NaThCuS3 [Cmcm] / r2SCAN+D4+SOC (remark: doubtful) / hole effective mass mh* harmonically averaged over directions: 1.411 m0
Mo3VS4Se4 [P3m1] / r2SCAN+rVV10 / DOS within ~0.4 eV of EF: 0.075 states/eV per atom / spin polarization near EF: -31.38 % / largest atomic spin magnetic moment: 0.993 μ_B
Al3Ga3P2As4 [Cm] / PBEsol / ΔEf: -0.40 eV atom⁻¹
MgNi6Ge6 [P6/mmm] / PBE / ΔEf: -0.26 eV atom⁻¹
Mo7Ir3 [P3m1] / PBEsol / DOS within ~0.2 eV of EF: 0.908 states/eV per atom
RbAu3AsI [P3m1] / PBEsol / density: 7.742 g/cm3 / average nearest-neighbor distance ⟨dNN⟩: 2.663 Å / unit-cell parameter a: 5.894 Å / unit cell dimension c: 6.261 Å / average nearest-neighbor distance at the 3-coordinate As site: 2.417 Å
face-centered cubic Ru / optB88-vdW / elastic tensor component C44: 241.5 GPa / Voigt-Reuss-Hill Poisson ratio ν_VRH: 0.251 / polycrystalline longitudinal elastic wave velocity vl: 6.742 km s⁻¹ / polycrystalline transverse sound velocity: 3.886 km s⁻¹ / elastic Debye temperature θD: 533.4 K [measured: Ru (P63/mmc): longitudinal speed of sound 6.78 km/s (single crystal, 295 K), Debye temperature 600 K (0 K); Ru (hcp, P63/mmc): Poisson's ratio 0.25, transverse speed of sound 3740 m/s]
AlBN2 [P3m1] / AM05 / calculated minimum direct band gap: 5.073 eV
Ca2PbZrO6 [Fm-3m], at the lattice parameters of Sr2PbZrO6 / HSE06@PBE / calculated Eg: 4.33 eV
Y2PdInSn4 [P4/mmm] / PBE / ΔEf: -0.53 eV atom⁻¹
GaBP2 [P-4m2], -3% (001) biaxial strain, out-of-plane dimension fixed / B3LYP / calculated Eg: 1.29 eV
NbTi3Si4 [Pmmm] / r2SCAN / density: 4.908 g/cm3 / average nearest-neighbor distance ⟨dNN⟩: 2.609 Å / unit-cell parameter a: 3.580 Å / b: 3.795 Å / unit cell dimension c: 8.687 Å / average nearest-neighbor distance at the 12-coordinate Nb site: 2.795 Å